{"compound": "LaMn3Si2", "space_group": "P6/mmm", "method": "GGA-PBEsol", "net spin moment [μB/atom]": 0.90}
{"compound": "MoSSe", "space_group": "P3m1", "system": "(0001)-plane biaxial strain: +1%", "method": "PBE+D3(BJ)", "lattice strain Δd/d_0 of the (0001) planes [%]": -0.359}
{"compound": "tetragonal tin monoxide", "system": "(001)-plane biaxial strain: -0.8%", "method": "DFT-LDA", "mean atomic volume [Å³ per atom]": 16.5, "experimental value": "unstrained SnO (P4/nmm): volume = 18.13 Å³/atom (296 K, diffraction)"}
{"compound": "Sb4SeTe5", "system": "free-standing 2D crystal", "method": "GGA-PBEsol", "theoretical E_g (direct) [eV]": 0.883}
{"compound": "AgNSr", "space_group": "P4_2/mmc", "method": "GGA-PBE", "elastic stiffness c44 [GPa]": 25.23, "ν_H": 0.285, "longitudinal wave velocity of the polycrystalline aggregate [km s⁻¹]": 4.448, "polycrystalline shear wave velocity [km s⁻¹]": 2.438, "Debye temperature Θ_D from the average sound velocity [K]": 297.1}
{"compound": "TaTi2RuSi4", "space_group": "Pmmm", "method": "GGA-PBE", "mean atomic volume [Å³ per atom]": 14.8}
{"compound": "Cd2STe", "space_group": "R-3m", "method": "SCAN", "remark": "doubtful: it includes the strain energy of another functional's geometry", "ΔE_f [eV per atom]": -0.44}
{"compound": "Al3GaIn2N6", "space_group": "Cm", "method": "PET-MAD-S 1.6+D3(BJ) (machine-learned potential)", "Hill shear modulus [GPa]": 96.29, "E_VRH [GPa]": 246.3}
{"compound": "hexagonal GST-147", "space_group": "P-3m1", "method": "HSE06@PBE", "remark": "doubtful: the step to a band edge, which was taken from another method's bands, may not hold here", "theoretical E_g (direct) [eV]": 0.252}
{"compound": "zinc-blende beryllium telluride", "method": "GGA-PBE", "mean atomic volume [Å³ per atom]": 22.5}
{"compound": "C6GeSi7", "space_group": "R3m", "system": "at a pressure of 6 GPa", "method": "GFN1-xTB (tight binding)", "N(E) within ~0.4 eV of E_F [states/eV per atom]": 0.177}
{"compound": "Ge2PdRu", "space_group": "Pmn2_1", "system": "(100)-plane biaxial strain: -1.5%", "method": "PET-OMat-S (machine-learned potential)", "elastic strain energy [meV atom⁻¹]": 5.015, "average in-plane stress (tensile positive) [GPa]": -3.320}
{"compound": "yttrium niobate", "space_group": "P2_1", "system": "(001)-plane biaxial strain: -3%", "method": "HSE06@PBE", "theoretical electronic band gap [eV]": 4.71, "experimental value": "unstrained YNbO4 (C2/c): optical gap = 4.4 eV (luminescence excitation spectrum)"}
{"compound": "Hg2S3SeZn2", "space_group": "P3m1", "method": "GGA-PBEsol", "ΔE_f [eV per atom]": -0.44}
{"compound": "Mo4N6WZr", "space_group": "P3m1", "system": "[1-100] axis strained uniaxially by -1.5%", "method": "r²SCAN", "mean atomic volume [Å³ per atom]": 10.3}
{"compound": "Ga2SSe", "space_group": "P6_3mc", "system": "(0001)-plane biaxial strain: -1.5%", "method": "PET-MAD-S 1.6+D3(BJ) (machine-learned potential)", "mean atomic volume [Å³ per atom]": 22.4}
{"compound": "O9Si3Y2", "space_group": "P6_3/mcm", "method": "DFT-LDA", "ΔE_f [eV per atom]": -3.48}
{"compound": "F4LiV", "space_group": "I4_1/a", "system": "ferromagnetically ordered", "method": "GGA-PBEsol", "mean atomic volume [Å³ per atom]": 9.5}
{"compound": "MoSSe3W", "space_group": "P3m1", "system": "(0001)-plane biaxial strain: -2%", "method": "DFT-LDA", "theoretical E_g (direct) [eV]": 1.583}
{"compound": "half-Heusler AsCoTi", "method": "r2SCAN+rVV10", "lowest optical phonon frequency at Γ (imaginary shown as negative) [cm^-1]": 258.4}
{"compound": "geikielite (magnesium titanate)", "space_group": "R-3", "system": "at a pressure of 2.5 GPa", "method": "r²SCAN", "unit-cell edge length a [Å]": 5.036, "length of lattice vector c [Å]": 13.78, "theoretical density [g/cm^3]": 3.956, "average nearest-neighbour interatomic distance [Å]": 1.900, "average distance from the Ti site to its 6 nearest neighbors [Å]": 1.979, "experimental value": "MgTiO3 (geikielite, ilmenite type, R-3) at ambient pressure: a = 5.054, c = 13.898 Å (299 K, X-ray diffraction); MgTiO3 (hexagonal, R-3) at ambient pressure: density = 4 g/cm³ (approximate)"}
{"compound": "Ti2MoNiSi4", "space_group": "Pm", "method": "MACE-MPA-0 (machine-learned potential)", "Hill shear modulus [GPa]": 67.01, "E_VRH [GPa]": 173.2}
{"compound": "Hf3S4Se2", "system": "free-standing 2D crystal", "method": "HSE06@PBE", "E_vac − E_VBM [eV]": 6.32}
{"compound": "Al10MoNb", "space_group": "R-3", "system": "[0001] axis strained uniaxially by -2%", "method": "GGA-PBE", "N(E) within ~0.4 eV of E_F [states/eV per atom]": 0.209}
{"compound": "BrFe2P", "space_group": "R-3m", "system": "at a pressure of 9 GPa", "method": "WC", "remark": "doubtful", "N(E) within ~0.2 eV of E_F [states/eV per atom]": 0.453, "spin polarisation in the vicinity of the Fermi level [%]": -50.19}
{"compound": "HfO8Si2Sn", "space_group": "I-4m2", "method": "MACE-MPA-0 (machine-learned potential)", "remark": "without LO-TO splitting", "highest phonon wavenumber at q = 0 (without LO–TO splitting) [cm^-1]": 963}
{"compound": "Al2As4Ga3Sb", "space_group": "R3m", "system": "(0001)-plane biaxial strain: +0.8%", "method": "SevenNet-l3i5 (machine-learned potential)", "elastic strain energy [meV atom⁻¹]": 1.158, "average in-plane stress (tensile positive) [GPa]": 0.918}
{"compound": "hafnium disulfide", "system": "free-standing 2D crystal", "method": "GGA-PBE", "unit-cell edge length a [Å]": 3.651, "average nearest-neighbour interatomic distance [Å]": 2.556, "thickness between the outermost atoms [Å]": 2.890, "minimum distance from Hf to its nearest neighbors [Å]": 2.556, "longest center-to-vertex distance in the Hf coordination polyhedron [Å]": 2.556}
{"compound": "beta-Y2Si2O7", "space_group": "C2/m", "method": "GGA-PBEsol", "mean atomic volume [Å³ per atom]": 12.9, "experimental value": "volume = 12.92 Å³/atom (280 K, diffraction)"}
{"compound": "N7Ti6Zr", "space_group": "C2/m", "system": "(001)-plane biaxial strain: -0.75%", "method": "SevenNet-l3i5 (machine-learned potential)", "mean atomic volume [Å³ per atom]": 9.9}
{"compound": "HfPtS4", "space_group": "P2/m", "system": "[100] axis strained uniaxially by -2%", "method": "PBE+D3(BJ)", "unit-cell edge length a [Å]": 5.521, "b lattice parameter [Å]": 3.597, "length of lattice vector c [Å]": 5.881, "theoretical density [g/cm^3]": 7.141, "average nearest-neighbour interatomic distance [Å]": 2.440, "minimum distance from Pt to its nearest neighbors [Å]": 2.414}
{"compound": "rock-salt silver chloride", "space_group": "Fm-3m", "method": "GGA-PBEsol", "mean atomic volume [Å³ per atom]": 20.2, "experimental value": "volume = 21.33 Å³/atom (diffraction)"}